Simulation summary

formula & symmetry & case & expt. & method & result \\
\hline
Gd2LuH3S3 & P-6m2 & - & - & r²SCAN & D_calc 7.17 g/cc; energy relative to competing phases 18 meV/atom; cohesive energy 4.85 eV/atom \\
beryllium silicon nitride & P4̄m2 & - & - & PBE & energy relative to competing phases 8 meV/atom \\
monoclinic silver telluride & - & - & formation enthalpy = -37.24 kJ/mol & r2SCAN+rVV10 & formation energy -0.05 eV/atom \\
barium fluoride & P2₁/m & - & BaF2 (Fm-3m): volume = 19.86 Å³/atom (diffraction) & PBE & volume per atom 19.4 Å³ per atom \\
Ba₂Mg₄PtHg₃ & P4mm & - & - & r²SCAN & formation energy -0.50 eV/atom \\
Tl₂HgGeS₄ & I4̄2m & - & - & a fit to the RPA's screening (on r2SCAN's bands) & screening wavenumber 1.23 Å⁻¹ \\
Zr₅In₃B & P6₃/mcm & - & - & PBEsol & D_calc 7.49 g/cc; Fermi-level density of states 0.65 per eV per atom \\
Sr₂GeWO₆ & R3 & - & - & r2SCAN+rVV10 & D_calc 5.79 g/cc; energy relative to competing phases 177 meV/atom; cohesive energy 5.90 eV/atom \\
CsPt₂P & P4/nmm & - & - & r²SCAN & formation energy -0.51 eV/atom \\
Mn₅O₉ & P2/m & double counting: following, kelvin: 600 & - & PBEsol+DMFT at 600 K & magnetic-ion share of the DOS at whichever edge of that gap has the smaller share 28 % \\
Rb3TeBr & R3c & - & - & HSE06 & calculated direct band gap 2.44 eV \\
Ba₃SiO₄Te & P1 & - & - & PBE & volume per atom 25.0 Å³ per atom \\